At the SevenNet-l3i5 (machine-learned potential) level, intermetallic YScCd in I4mm shows a formation energy from the elements of -0.2 eV per atom. According to r2SCAN, MnP-type ZrTe has a formation energy from the elements of -1.0 eV per atom. At the vdW-DF-C09 level, Zn₃Se₂Te in I-4m2 shows a formation energy from the elements of -0.5 eV per atom. At the PBEsol level, the calcium manganese antimonide CaMn₂Sb₂ in P2₁/m shows a formation energy from the elements of -0.3 eV per atom. At the PET-OMat-S (machine-learned potential) level, intermetallic RhAl₃ in Pmmn shows a formation energy from the elements of -0.6 eV per atom. At the SevenNet-0 (machine-learned potential) level, the sodium barium titanium oxide NaBaTi₂O₆ in P4/mmm shows a formation energy from the elements of -2.7 eV per atom. When LaBr3 (P63/m) is measured, the formation enthalpy is -904.3 kJ/mol, or -2.343 eV/atom (298.15 K, quoted from Cordfunke and Konings' critical assessment). At the HSE06+D3(BJ) level, the lanthanum bromide LaBr₃ in Cmcm shows a formation energy from the elements of -2.5 eV per atom. At the SevenNet-l3i5 (machine-learned potential) level, the hafnium tantalum vanadium carbide HfTaV₂C₄ in Cmmm shows a formation energy from the elements of -0.5 eV per atom. According to LDA, Co3Si in Pm-3m has a formation energy from the elements of -0.4 eV per atom. At the r2SCAN-L level, HfV₃C₂N₂ in P3m1 (remark: doubtful: it includes the strain energy of another functional's geometry) shows a formation energy from the elements of -0.7 eV per atom. At the r2SCAN level, the calcium magnesium telluride CaMg₂Te₃ in Immm shows a formation energy from the elements of -1.3 eV per atom. At the PBEsol level, La3P2S in P-3m1 shows a formation energy from the elements of -1.8 eV per atom. According to PBEsol, MgAg₂SiSe₄ in I-42m has a formation energy from the elements of -0.5 eV per atom. According to PET-OMAD-S (machine-learned potential), the titanium ruthenium carbide TiRuC in Pmn2₁ has a formation energy from the elements of -0.5 eV per atom. At the MACE-MPA-0+D3(BJ) (machine-learned potential) level, the titanium tin sulfide Ti₂Sn₃S₁₀ in P-3m1 shows a formation energy from the elements of -0.9 eV per atom. At the r2SCAN level, intermetallic IrAl₃ in P2/c shows a formation energy from the elements of -0.5 eV per atom. At the optB88-vdW level, the tantalum silicide TaSi in Cmcm shows a formation energy from the elements of -0.3 eV per atom. According to r2SCAN, the tantalum molybdenum arsenide Ta₃MoAs₄ in C2 has a formation energy from the elements of -0.5 eV per atom. At the MACE-MPA-0 (machine-learned potential) level, MgAu₂GeO₄ in I-4 shows a formation energy from the elements of -1.2 eV per atom. At the PBEsol level, Tl₂HfZrS₄Cl₂ in Pm shows a formation energy from the elements of -1.4 eV per atom. At the r2SCAN level, AgBiO3 in C2/m shows a formation energy from the elements of -0.7 eV per atom. At the PET-OMat-S+D3(BJ) (machine-learned potential) level, MgGaAlSeS₂Te in P1 shows a formation energy from the elements of -0.9 eV per atom. According to PBEsol, GeAlGaO₄ in Cc has a formation energy from the elements of -2.0 eV per atom. According to vdW-DF-cx, RhPtAl2 in Cmmm has a formation energy from the elements of -1.0 eV per atom.